First-principles data

Mo2SSe3 in P3m1 | HSE06@PBE | theoretical band gap 1.11 eV
CoAl in R3̄m, no. 166, +0.75% uniaxial strain along [11-20] | DFT-PBEsol | theoretical band gap 0.00 eV [experiment: unstrained CoAl (Pm-3m): band gap = 0 eV (metallic, no gap)]
ZrSnSSe₃ in P3m1, no. 156, -2.4% biaxial strain in the (0001) plane | DFT-PBEsol | theoretical band gap 0.31 eV
M-type LuTaO₄ in C2/c, no. 15 | DFT (LDA) | theoretical band gap 3.94 eV
NaBaZrBiO₆ in F4̄3m, no. 216, +2.4% biaxial strain in the (001) plane, other dimensions held | DFT-PBE (remark: doubtful) | theoretical band gap 0.84 eV
CsPbCl₂Br perovskite in P4/mmm, no. 123, -1.2% biaxial strain in the (100) plane | PBEsol+D3(BJ) | theoretical band gap 1.30 eV [experiment: unstrained CsPbCl2Br (alloy, Pnma): band gap = 2.88 eV]
B1 CaO | PBE0 | theoretical band gap 6.38 eV [experiment: band gap = 7.0 eV]
Ga₄AlPAs₄ in R3m, no. 160, +2% biaxial strain in the (0001) plane, other dimensions held | DFT-PBEsol | theoretical band gap 0.48 eV